First-principles data

amorphous In-Ga-Zn oxide (In:Ga:Zn = 2:1:2), In atom (neighbours O at 2.03, 2.06, 2.08 and 2.08 Å; nearest metal Zn at 3.03 Å), defect-free, quenched sample 4 / r2SCAN (remark: not checked against measurements; a learned potential made the glass) / initial-state In 1s core-level binding energy shift relative to the In average in the defect-free film: 0.15 eV
tetragonal P42/nmc ZrO2 with Er substituting 6.25% of the cation sites and charge-compensating vacancies on 1.56% of the O sites, coherent with the (111) plane of the polar phase at -2% biaxial strain, in its own most stable orientation, one SQS supercell (Zr30Er2O63) / r2SCAN (remark: the same calculation in r2SCAN+rVV10 missed its lab check; the tetragonal cell is distorted, and is tetragonal only on average) / ε_r^S (static, mean): 41.1 / static κ normal to the film at fixed strain, fourfold axis about 55° off the film normal: 50.9 / ε_min^S (static, smallest principal value): 19.9 / intermediate principal static κ at fixed strain: 37.8 / largest eigenvalue of the static dielectric tensor at fixed strain: 65.6
beta-Si3N4 [P63/m], Hf on Si's site, with the pure elements as reservoirs / r²SCAN with HSE06 band edges (remark: not checked against measurements) / formation energy with the Fermi level at midgap: 0.47 eV / preferred defect charge q with the electron chemical potential at mid-gap: 0.00 e
B2 ruthenium aluminide / optB88-vdW//rev-vdW-DF2 / E_form: -0.65 eV/atom; vs measured: formation enthalpy = -109 kJ/mol (calorimetry)
gas-phase reaction ZnCp2 + H2O → ZnCp(OH) + CpH / PBE0-D3(BJ) / absolute wavenumber of the transition state's imaginary normal mode: 830 cm-1 / breaking O-H bond length in the transition state: 1.390 Å / breaking Zn-C bond length in the transition state: 3.057 Å / C-H distance of the forming bond at the TS: 1.288 Å / Zn-O distance of the forming bond at the TS: 1.898 Å
solid Ga(C3H9OP)Cl3 (C3H9OP has SMILES CP(C)(C)=O), molecular crystal, space group Cc, 2 formula units per primitive cell / r²SCAN+rVV10//rev-vdW-DF2 (remark: the same calculation in rev-vdW-DF2 missed its lab check on differences between like compounds) / vibrationless sublimation energy Δ_subE at 0 K: 124.5 kJ/mol / ΔH_sub(298 K): 120.5 kJ/mol
bare wurtzite ZnO(10-10) surface, surface Zn atom (bonded to 3 O, and to N of the adsorbate; level with the adsorbate-free surface's top heavy atom; Zn-O 1.91 to 2.01 Å, Zn-adsorbate N 2.04 Å) beside the adsorbed product of the step Hf(NMe2)4 → Hf(NMe2)3* + NMe2*, coverage 0.75 × 10¹⁴ cm⁻² / PBEsol ΔSCF on r²SCAN+rVV10 geometries (remark: its lab check passed, but had no case like this; its calibration, in a metal, may not carry over; the product may have lower forms) / Zn 2p3/2 BE (vs. E_vac of the adsorbate-free surface, one-point calibration to experiment): 1026.03 eV
beta-gallium(III) oxide, platinum replacing gallium, 4i lattice site, nearest-neighbour shell of 6 O atoms, mean separation 2.00 Å / HSE06 (remark: a lower state may be missing; a further charge may be stable) / lowest stable net charge: -1 e
a-SiO2 with an OH site density of 4.1 sites/nm², reaction O-H* + Ru(EtCp)2 → O-Ru(EtCp)* + EtCpH (Ru(EtCp)2 = bis(ethylcyclopentadienyl)ruthenium) at a full inhibitor layer of 1,3-dimethylimidazol-2-ylidene (bound by IMe + H* → C5H9N2*; 0.7 per nm²), 10 Pa gas pressure, 1.45 nm² cell / transition-state theory on optB88-vdW//r²SCAN+rVV10 (remark: not checked against measurements; one patch of a glass that a learned potential made; the slab has a lower form; with estimated vibrations) / E_a(from adsorbed state, 250 °C) in the Arrhenius rate law: 1.91 eV / log10 of the rate constant from the adsorbed state in s⁻¹ at 250 °C: -7.3 / log10(k_rev/s⁻¹) at 250 °C: 4.2 / −k_B d ln k_des/d(1/T) of the gaseous product at 250 °C: 1.76 eV / log10 of the desorption rate constant of the gaseous product in s⁻¹ at 250 °C: 0.8 / log10 of the one-way (forward) rate per site in s⁻¹ at 250 °C, with no reverse reaction: -9.8
hafnium mononitride [Fm-3m], interstitial oxygen atom, H2O and H2 partial pressures of 1 bar each, compound formation neglected / RPBE on rescaled r²SCAN geometries (remark: not checked against measurements) / log10 of the oxygen solubility (atoms per host atom) at 100 °C: -29.7 / log10 of the oxygen solubility (atoms per host atom) at 400 °C: -17.6 / log10 of the oxygen solubility (atoms per host atom) at 800 °C: -11.9
wurtzite-type Al0.67Sc0.33N with yttrium substituted on 16.7% of the cation sites, 0 GPa, one Al24Sc16Y8N48 quasirandom supercell, spatially uniform +P to −P switching through P6_3/mmc / LDA (remark: the same calculation in r2SCAN+rVV10 missed its lab check; real films switch at far lower fields) / E_c,int from the path's maximum slope, forward direction: 7.5 MV/cm / E_c (intrinsic, max. path slope, backward): 8.0 MV/cm
amorphous phase of In-Ga-Zn-O with 3:1:2 cation stoichiometry, In atom (bonded to 5 O; to 6 O without the defect; 3.68 Å from the defect) at interstitial H (charge -1; as a hydroxyl; nearest metals Zn at 2.3 Å, Zn at 2.5 Å, In at 2.6 Å, In at 2.6 Å and In at 2.9 Å) / r2SCAN (remark: not checked against measurements; a learned potential made the glass; it may ionize in a larger cell; metals trap two of the electrons, and in HSE06 such forms are almost never as stable as charge +1; without the cell's charged background, about 0.2 eV higher per unit of positive charge; with the core hole its sign may differ) / initial-state In 1s core-level binding energy shift relative to the In average in the defect-free film: 0.19 eV / initial-state In 1s core-level binding energy shift relative to the same atom in the defect-free structure: 0.05 eV
two-atom system of uncharged Cl and Au in free space, different orbitals for different spins, lowest state found / scalar-relativistic r²SCAN / difference between the numbers of majority- and minority-spin electrons at 1.3 Å: 0.00 / difference between the numbers of majority- and minority-spin electrons at 1.4 Å: 0.00 / difference between the numbers of majority- and minority-spin electrons at 1.5 Å: 0.00 / difference between the numbers of majority- and minority-spin electrons at 1.6 Å: 0.00 / difference between the numbers of majority- and minority-spin electrons at 1.8 Å: 0.00 / difference between the numbers of majority- and minority-spin electrons at 2 Å: 0.00
Si2Cl6(ads) → 2 SiCl3(ads) on NiSi2(111) with Si termination / harmonic transition-state theory on RPBE//rev-vdW-DF2 (remark: a lower path, on which other bonds change too, may exist; only an estimate, as no saddle converged; the reactant is unbound in this method, so this means little) / decadic logarithm of the forward rate coefficient in s⁻¹ at 200 °C: -3.8 / decadic logarithm of the forward rate coefficient in s⁻¹ at 300 °C: -0.9 / decadic logarithm of the forward rate coefficient in s⁻¹ at 400 °C: 1.2
tetragonal P42/nmc Hf0.5Zr0.5O2 with Y substituting 6.25% of the cation sites and charge-compensating vacancies on 1.56% of the O sites, 0 GPa, Hf15Zr15Y2O63 quasirandom supercell, single configuration / HSE06 (remark: not checked against measurements) / calculated VBM–CBM gap (counting any defect levels): 5.85 eV
aqueous GeH2(SiH3)-OH + H2O2 reaction (Ge–O cleaved, etchant O–O bond preserved, SiGe cluster model), associative pathway, 3 additional explicit waters, etchant concentration 1 mol/L / B3LYP-D4/C-PCM (remark: this method missed its lab check) / ΔG at 25 °C from the lower to the upper of the two points defining the ωB97M-V barrier: 88.0 kJ/mol
rutile TiO2, (101) film at +2% biaxial strain, space group P1, the ideal rutile cell's axes / PBEsol on r²SCAN+rVV10 geometries (remark: this method missed its lab check; its symmetry isn't settled) / high-frequency dielectric constant along a: 6.94 / ε_∞ along b: 7.00 / clamped-ion dielectric constant in the c direction: 8.70
five-coordinate site of α-AlF3(01-12), reaction Al* + 3 F* + 3 CH4(g) → Al vacancy + Al(CH3)3(g) + 3 HF(g) at a top Al atom (originally bonded to 5 F), periodic surface cell, 1.92 nm² in area / r²SCAN+rVV10 (remark: this method missed its lab check on which materials etch) / overall ΔE per removed atom: 11.67 eV
adsorbed HCN on Si-terminated NbSi2(10-12) / rev-vdW-DF2 (remark: this method missed its lab check) / binding energy to the surface (negative if bound): -2.18 eV / formation energy relative to CH4(g), NH3(g) and H2(g): 1.03 eV
wurtzite Al0.83Sc0.17N with Y on 4.17% of the cation sites, stress-free, one quasi-random Al38Sc8Y2N48 cell / HSE06 on r²SCAN+rVV10 geometries (remark: this method missed its lab check) / calculated VBM–CBM gap (counting any defect levels): 4.95 eV
Al–Y co-doped polar o-phase ZrO2 (Pca2_1) with Al on 3.12% and Y on 3.12% of cation sites, compensated by vacancies on 1.56% of O sites, stress-free, one Zr30AlYO63 SQS, homogeneous ferroelectric reversal, oxygen shifting across the cation planes via the Pbcm phase / r2SCAN (remark: the same calculation in r2SCAN+rVV10 missed its lab check; real films switch at far lower fields) / E_c,int from the path's maximum slope, forward direction: 12.8 MV/cm / E_c (intrinsic, max. path slope, backward): 12.6 MV/cm
a free-standing (111) film of 8 cation layers cut from cubic (Fm-3m) ZrO2, bare, held to its symmetry / r²SCAN+rVV10 (remark: the same calculation in HSE06 missed its lab check; keeps its phase only while its symmetry is held; the k-mesh can miss a band edge) / ionisation potential from the bulk valence band maximum averaged over the two faces: 7.18 eV
gas-phase reaction TiMe(OMe)3 → TiMe(OMe)2 + OMe / PBE0-D3(BJ) (remark: not checked against measurements) / ΔH_diss(298 K) of the bond: 402.6 kJ/mol / entropy change of the reaction at 298 K and 1 bar: 192 J/(mol K)
polar orthorhombic hafnia [Pca2_1], cerium replacing hafnium, μ_i = μ_i(pure element) for every species / rev-vdW-DF2 with HSE06 band edges (remark: not checked against measurements) / formation energy with the Fermi level at midgap: 0.96 eV / preferred defect charge q with the electron chemical potential at mid-gap: 0.00 e
titanium disilicide [Fddd], missing silicon atom, lattice parameters ordered a < b < c / LAK + defect scattering theory (remark: not checked against measurements) / average residual resistivity per at.% over crystal directions, dilute limit: 28.5 μΩ cm per at.%
(100)-oriented Si0.5Ge0.5 with every surface dimer passivated as Si–OH and Ge–H, on alternate sides of the dimer row, etch step (*Ge)(*GeH)(*Si)Si(OH) + HBr(g) → (*GeH)(*Si)SiBr(OH) + *GeH (HBr breaking the Si-Ge back bond), target Si bound before the step to O at 1.66 Å, another Si at 2.36 Å and two Ge neighbours at 2.39 and 2.47 Å, 2.39 Å bond severed, in-plane cell area 1.22 nm² / HSE06-D3(BJ)//r²SCAN+rVV10 (remark: not checked against measurements; one random arrangement of the alloy) / E_ads of the reactant (negative if bound): -0.52 eV / relative energy of the product at the best site found (separated reactants as zero): -0.41 eV
Al/Rh-terminated RhAl(110) with one Al atom 4.3 Å below the surface replaced by Cu / rev-vdW-DF2 / h_Cu above the clean-surface top atomic plane: -4.33 Å / Cu off-centering distance: 0.02 Å / d_min(Cu–Rh): 2.59 Å / d_min(Cu–Al): 2.94 Å / net charge on copper (Bader partitioning): 0.10 e / largest shift in a host atom's position: 0.05 Å
dissociation equilibrium [Sn(H2O)5]²⁺ ⇄ H⁺ + [Sn(OH)(H2O)3]⁺ + H2O in aqueous medium / PBE0-D3(BJ)/SMD//B3LYP-D4 with 12 explicit outer waters (remark: the same calculation in ωB97M-V/SMD missed its lab check; the method's mean absolute error on like measurements is 2.2 log units) / acid ionization constant (pK_a) at 25 °C: 2.5
polar dissociation of an isolated RhH(PF3) molecule to RhH⁺ and PF3⁻ by electron impact / r²SCAN-D4//ωB97X-D3(BJ) (remark: not checked against measurements) / thermochemical threshold at 0 K: 11.12 eV
H interstitial in amorphous Ga-Zn-O (Ga:Zn = 1:2), -1 charge state, H–Zn bond lengths 1.71 Å and 1.72 Å, shortest H···O distance 2.76 Å / r2SCAN (remark: a learned potential made the glass; this method's wavenumbers just missed their lab check) / highest-frequency H vibrational mode (harmonic): 1508 cm-1 / Bader net charge on hydrogen: -0.46 e
the gas-phase ligand exchange Ru(C2H5)Cp(CO)2 + SiH3N(CH3)2 → Ru(N(CH3)2)Cp(CO)2 + SiH3CH2CH3 / PBE0-D3(BJ)//ωB97X-D3(BJ) (remark: not checked against measurements) / H(products) − H(reactants) at 298 K: 68.5 kJ/mol
low-density amorphous structure of InGaZnO4 at 5.24 grams per cubic centimetre, O atom (neighbours Ga at 1.92 Å (which has 4 O), Ga at 1.94 Å (4 O), Zn at 2.00 Å (3 O), Zn at 2.34 Å (4 O); 2.68 Å from the defect) at an O vacancy (charge 0; the missing O was bonded to 2 In and 2 Zn; nearest metals In at 1.7 Å, Zn at 1.9 Å, In at 2.1 Å, Zn at 2.1 Å and Ga at 3.4 Å) / r2SCAN (remark: not checked against measurements; a learned potential made the glass; with the core hole its sign may differ) / initial-state O 1s core-level binding energy shift relative to the O average in the defect-free film: 0.64 eV / initial-state O 1s core-level binding energy shift relative to the same atom in the defect-free structure: 0.52 eV